Calculated properties

Q: What does DFT-HSE06 give for Na6WN4 in P42/nmc?
A: The calculated minimum direct energy gap is 2.46 eV.

Q: What does DFT-HSE06 give for Hg3CdTe4 in I-42m?
A: The calculated minimum direct energy gap is 0.33 eV and the calculated band gap including spin-orbit coupling is 0.00 eV.

Task: estimate the DFT-HSE06 result for GaSiO3 in P1.
Answer: calculated minimum direct energy gap 4.49 eV

Q: What does DFT-HSE06 give for Ga2AlN3 in Imm2?
A: The calculated minimum direct energy gap is 3.81 eV and the calculated band gap including spin-orbit coupling is 3.81 eV.
Experiment gives Ga2AlN3 (alloy, P63mc) a band gap of 4.09 eV (film, photoluminescence peak).

Q: What does DFT-r2SCAN give for defect chalcopyrite HgGa2S4?
A: The calculated minimum direct energy gap is 2.05 eV.
Experimentally, it has a smallest direct gap of 2.84 eV.

Q: What does DFT-HSE06 give for Ag2PbGeS4 in Ama2?
A: The calculated minimum direct energy gap is 2.58 eV, the calculated band gap including spin-orbit coupling is 2.06 eV, the crystal density is 5.53 g/cm3 and the energy relative to competing phases is -4 meV per atom.
In experiments on it, the band gap is 1.82 eV (absorption onset) and the band gap is 1.68 eV (orthorhombic).

Task: estimate the DFT-HSE06 result for Ca2V2O7 in P-1.
Answer: calculated minimum direct energy gap 4.71 eV, crystal density 3.34 g/cm3 and energy relative to competing phases -38 meV per atom
As measured, Ca2V2O7 (P-1) has a band gap of 2.67 eV (powder, UV-visible absorption edge).

Task: estimate the DFT-HSE06 result for Li2ZnSnS4 in Pc.
Answer: calculated minimum direct energy gap 3.38 eV and calculated band gap including spin-orbit coupling 3.36 eV
When it is measured, the band gap is 2.87 eV (powder, diffuse reflectance).

Task: estimate the DFT-HSE06 result for Cu2SiTe3 in Cc.
Answer: calculated minimum direct energy gap 1.00 eV and calculated band gap including spin-orbit coupling 0.67 eV

Task: estimate the DFT-HSE06 result for Ba4GeSiS8 in Pmc21.
Answer: calculated minimum direct energy gap 3.57 eV

Q: What does DFT-HSE06 give for SbS2 in C2/m?
A: The calculated minimum direct energy gap is 1.84 eV and the calculated band gap including spin-orbit coupling is 1.60 eV.

Q: What does DFT-HSE06 give for BeCdGe2P4 in I-4?
A: The calculated minimum direct energy gap is 2.01 eV, the calculated band gap including spin-orbit coupling is 1.68 eV, the crystal density is 4.08 g/cm3 and the energy relative to competing phases is 46 meV per atom.

Q: What does DFT-HSE06 give for Pb2Te3 in C2/c?
A: The calculated minimum direct energy gap is 0.84 eV and the calculated band gap including spin-orbit coupling is 0.41 eV.

Q: What does DFT-HSE06 give for NaLi2AsO4 in Pmn21?
A: The calculated minimum direct energy gap is 6.30 eV and the calculated band gap including spin-orbit coupling is 6.15 eV.

Task: estimate the DFT-HSE06 result for InAsSe in Pnma.
Answer: calculated minimum direct energy gap 1.29 eV

Q: What does DFT-HSE06 give for chalcopyrite MgSnAs2 in I-42d?
A: The calculated minimum direct energy gap is 1.30 eV and the calculated band gap including spin-orbit coupling is 1.21 eV.